When the (001) surface plane of Pd<sub>5</sub>Se<sub>2</sub> [No. 15] (10.9 Å film) is calculated with optB88-vdW (remark: doubtful: it includes the strain energy of another functional's geometry), the E<sub>surf</sub> is 0.91 J/m2. When a neutral Ta vacancy (site 1 of 3) in TaVC<sub>2</sub> [No. 143] (36-atom cell, from the pure elements) is calculated with r²SCAN, the formation energy is 7.41 eV. When Co substituting for Pd in SrPd4In [F-43m] (1 in 16) is calculated with r²SCAN, the mean density of states in a window of roughly ±0.4 eV centred on E<sub>F</sub> is 0.416 states/eV per atom, the spin polarization around the Fermi energy is -12.02 %, the total magnetization of the cell is 2.439 μB and the largest atomic spin magnetic moment is 2.068 μB. When Al<sub>4</sub>Pt<sub>2</sub>Rh [No. 166] is calculated with PBEsol, the mean density of states in a window of roughly ±0.2 eV centred on E<sub>F</sub> is 0.148 states/eV per atom, the polycrystalline shear modulus in the Voigt-Reuss-Hill approximation is 90.91 GPa, the E<sub>VRH</sub> is 232.5 GPa, the C11 is 301.9 GPa, the C12 is 118.2 GPa and the C13 is 110.4 GPa. When Pb6SeS3Te2 [C2] is calculated with HSE06, the average distance from S to its 6 nearest neighbors is 3.040 Å and the average distance from Se to its 6 nearest neighbors is 3.106 Å. When a neutral Sr vacancy in double perovskite TaGaSr<sub>2</sub>O<sub>6</sub> [No. 225] (40-atom cell, from the pure elements) is calculated with r2SCAN+D3(BJ), the formation energy is 9.94 eV. When KCsSiH<sub>6</sub> [No. 216] is calculated with PET-OMat-S (machine-learned potential), the V/N is 15.9 Å^3/atom. When the (10-10) surface plane of In<sub>2</sub>AuPd [No. 164] (3.6 Å film) is calculated with BEEF-vdW (remark: doubtful), the vacuum work function is 4.24 eV. When a Cu-on-Nb substitution in monoclinic NbYO<sub>4</sub> (1 in 4) is calculated with PET-OMat-S (machine-learned potential), the substitutional energy is 11.19 eV. We ran B3PW91 on Cd5ZnS5Te [P3m1] and found that its theoretical E<sub>gap</sub> (HOMO-LUMO) is 0.981 eV. When a neutral Sc-on-Pt antisite in ScPtAl [Pnma] (24-atom cell, from the pure elements) is calculated with PET-OMAD-S (machine-learned potential), the formation energy is 3.96 eV. When the (11-20) surface plane of Li<sub>2</sub>HCl [No. 166] (15.0 Å film) is calculated with PBEsol, the E<sub>surf</sub> is 0.32 J/m2. We ran r²SCAN on an Ir-on-Mg substitution in MgC<sub>2</sub> [No. 136] (1 in 16) and found that its total magnetization of the cell is 1 μB. We ran HISS on the (110) surface plane of ZrMgN<sub>2</sub> [No. 141] (7.9 Å film) and found that its E<sub>vac</sub> − E<sub>CBM</sub> is 2.29 eV. When the (110) surface plane of Sc<sub>3</sub>Te<sub>2</sub>Se<sub>2</sub> [No. 12] (3.7 Å film) is calculated with r²SCAN, the E<sub>surf</sub> is 0.63 J/m2. We ran PBEsol on a sheet of RhMn3Te8 [R-3m] (1 layer) and found that its mean density of states in a window of roughly ±0.2 eV centred on E<sub>F</sub> is 0.337 states/eV per atom and its largest atomic spin magnetic moment is 3.518 μB. When a neutral Hf vacancy in ordered Hf<sub>0.5</sub>Ti<sub>0.5</sub>NiSi [No. 31] (24-atom cell) is calculated with r²SCAN, the mean density of states in a window of roughly ±0.4 eV centred on E<sub>F</sub> is 0.622 states/eV per atom. When In substituting for Ga (site 2 of 3) in Ca2Au3Ga4Al [C222] (1 in 12) is calculated with AM05 (remark: doubtful: it includes the strain energy of another functional's geometry), the substitutional energy is 0.28 eV. When a neutral F vacancy in CsClF<sub>2</sub> [No. 166] (32-atom cell, from the pure elements) is calculated with HSE06 (remark: doubtful: it includes the strain energy of another functional's geometry), the formation energy is 2.08 eV. We ran PBEsol on the (11-20) surface plane of Ni<sub>5</sub>Pd [No. 187] (5.1 Å film) and found that its mean density of states in a window of roughly ±0.2 eV centred on E<sub>F</sub> is 1.821 states/eV per atom, its spin polarization around the Fermi energy is -81.24 % and its largest atomic spin magnetic moment is 0.839 μB. When the (110) surface plane of IrSr<sub>2</sub> [No. 225] (7.6 Å film) is calculated with rev-vdW-DF2, the theoretical E<sub>g</sub> is 0.00 eV. When the (100) surface plane of AgMgBaGe<sub>2</sub> [No. 119] (4.5 Å film) is calculated with r2SCAN+SOC (remark: doubtful: it includes the strain energy of another functional's geometry), the E<sub>surf</sub> is 0.83 J/m2. When a neutral H interstitial in Ni4CuIn [F-43m] (24-atom cell, from the pure elements) is calculated with vdW-DF3-opt1 (remark: not the ground state; doubtful), the formation energy is 0.04 eV. When ZnHf<sub>5</sub> [No. 65] is calculated with HSE12s, the mean density of states in a window of roughly ±0.4 eV centred on E<sub>F</sub> is 0.805 states/eV per atom. When a Pd-on-Fe substitution (8-fold site) in Al<sub>2</sub>Fe<sub>3</sub>Si<sub>3</sub> [No. 2] (1 in 12) is calculated with r²SCAN, the total magnetization of the cell is 2 μB and the largest atomic spin magnetic moment is 0.958 μB. We ran r²SCAN on a neutral interstitial Cu atom in MgTe [No. 136] (32-atom cell) and found that its maximum host-atom displacement is 0.542 Å. When a N-on-S substitution in SnCu<sub>2</sub>SSe<sub>2</sub> [No. 8] (1 in 6) is calculated with AM05, the theoretical E<sub>gap</sub> (HOMO-LUMO) is 0.000 eV. When Sc2MnS4 [I41/amd] is calculated with LDA (remark: not the ground state), the largest atomic spin magnetic moment is 4.321 μB. In the lab, Sc2MnS4 (cubic spinel, Fd-3m) shows an ordered moment of 5.27 μB (single crystal, for Mn, 1.38 K, single-crystal neutron diffraction refinement). We ran HSE06 on a neutral O vacancy in Ti<sub>6</sub>NO [No. 163] (64-atom cell) and found that its mean density of states in a window of roughly ±0.4 eV centred on E<sub>F</sub> is 0.363 states/eV per atom. When ordered Cd<sub>0.625</sub>Hg<sub>0.375</sub>Te [No. 81] is calculated with Stillinger-Weber (force field), the incompressibility is 42 GPa. When the (101) surface plane of Ni<sub>2</sub>PdTi<sub>3</sub> [No. 123] (10.8 Å film) is calculated with rMS-RPBEl (remark: doubtful: it includes the strain energy of another functional's geometry), the E<sub>surf</sub> is 2.07 J/m2. We ran HSE06 on SnSi<sub>2</sub>O<sub>6</sub> [No. 21] and found that its average distance from Sn to its 4 nearest neighbors is 1.914 Å.